## Ca2AuGaO4 in P4/mmm
DFT-LDA results
electronic density of states near the Fermi level (within about 0.2 eV): 0.143 states/eV per atom

## CuFe in R-3m
revPBE results
electronic density of states near the Fermi level (within about 0.2 eV): 0.862 states/eV per atom
Fermi-surface average of v_F: 3.787 10⁵ m/s
near-E_F spin polarization: -39.55 %
highest spin moment of any atom: 2.306 μB
measured: Fe0.5Cu0.5 (alloy, Fm-3m): ordered moment = 2.35 μB (for Fe, low-temperature saturation magnetization)

## vanadyl arsenate (VAsO5) in Pmn21, ε_biax = -1.5% in the (001) plane
PBE+D3(BJ) results
distance from oxygen to the furthest atom in its first coordination sphere: 2.036 angstrom
perpendicular strain ε_⊥ along the (001) normal: 1.413 %

## platinum (Pt)
GFN1-xTB (tight binding) results
C11: 196.6 GPa
C12: 193.0 GPa
C44: -29.87 GPa
measured: C11 = 348.7 GPa (single crystal, 300 K, inelastic X-ray scattering), C12 = 250.7 GPa (fcc, 298 K), C44 = 76.5 GPa (fcc)

## tantalum pentoxide (Ta2O5) in Cmmm, ε_biax = +1.6% in the (001) plane
SCAN results
m_h* (harmonic average over directions): 2.156 m_e

## Au5As in R32
SevenNet-l3i5 (machine-learned potential) results
cell volume per atom: 18.5 Å³/atom

## GeCrTe3, atomically thin sheet, in-plane strain: +1.2%, biaxial
DFT (PBE) results
electron affinity χ: 4.60 eV

## wurtzite indium antimonide, ε_biax = +1% in the (11-20) plane
PBE+D3(BJ) results
cell volume per atom: 35.5 Å³/atom
measured: unstrained InSb (F-43m): volume = 33.85 Å³/atom (diffraction)

## Sn2GeSi in R3m
r2SCAN meta-GGA results
cell volume per atom: 28.0 Å³/atom

## Ge9Si7 in P3m1
HSE03 results
remark: doubtful: the step to a band edge, which was taken from another method's bands, may not hold here
calculated minimum direct band gap: 0.818 eV

## MgZn2O3 in I-4m2, ε_biax = -0.5% in the (100) plane
DFT (PBEsol) results
total energy per atom referenced to zero strain: 0.465 meV atom⁻¹
avg. in-plane stress (+ = tension): -1.067 GPa

## Ca3Pb in Pm-3m, -0.8% uniaxial strain parallel to [001]
DFT (PBEsol) results
ρ: 4.386 g/cm³
mean distance to the closest neighbouring atom: 3.520 angstrom
min. Pb–1NN distance: 3.520 angstrom
distance from lead to the furthest atom in its first coordination sphere: 3.538 angstrom
mean ε_trans: 0.210 %

## W7Co in Im-3m
EAM (force field) results
longitudinal sound speed in the polycrystalline material: 5.035 km s⁻¹
speed of sound (shear waves, polycrystal): 2.786 km s⁻¹
Debye characteristic temperature from elastic data: 370.2 K

## Zn3S2Te in I-4m2, ε_biax = -4.5% in the (001) plane
DFT (PBE) results
cell volume per atom: 22.1 Å³/atom

## Ta3Nb2C5 in Cm
DFT (PBEsol) results
cell volume per atom: 11.3 Å³/atom

## K2Bi2Co2O7 in C2/m
PBE+U results
unit-cell edge length a: 10.19 angstrom
b: 6.041 angstrom
lattice constant c: 8.349 angstrom
∠(a, c) of the conventional cell: 92.50 deg

## RbCaInP2 in P-4m2, ε_biax = -1.2% in the (001) plane
HSE06@PBE results
calculated minimum direct band gap: 1.737 eV

## calcium nitride hydride (Ca2NH) in P-3m1
HSE06@PBE results
calculated minimum direct band gap: 2.933 eV

## AuSbPBr in P3m1
PBE+D3(BJ) results
electronic density of states near the Fermi level (within about 0.2 eV): 0.381 states/eV per atom

## K2MgC2O6 in R-3m
r2SCAN meta-GGA results
calculated minimum direct band gap: 4.837 eV

## AgIn2 in I4/mmm, P = 1 GPa
WC results
electronic density of states near the Fermi level (within about 0.2 eV): 0.430 states/eV per atom
Fermi-surface average of v_F: 11.54 10⁵ m/s

## potassium nitrate (KNO3) in Pmmn, initial space group P21/m
DFT-LDA results
ρ: 2.750 g/cm³
mean distance to the closest neighbouring atom: 1.544 angstrom
unit-cell edge length a: 4.930 angstrom
b: 5.336 angstrom
lattice constant c: 4.642 angstrom
shortest K–X distance (X any atom): 2.702 angstrom
measured: KNO3 (α, Pnma): density = 2.11 g/cm³ (289 K)

## Ba2HfPbO6 in P4/mmm
DFT (PBE) results
unit-cell edge length a: 4.271 angstrom
lattice constant c: 8.524 angstrom
ρ: 8.076 g/cm³
mean distance to the closest neighbouring atom: 2.288 angstrom
min. Ba–1NN distance: 3.000 angstrom
distance from barium to the furthest atom in its first coordination sphere: 3.034 angstrom

## Li4AuInSn2 in R-3m
DFT (PBE) results
formation energy: -0.38 eV per atom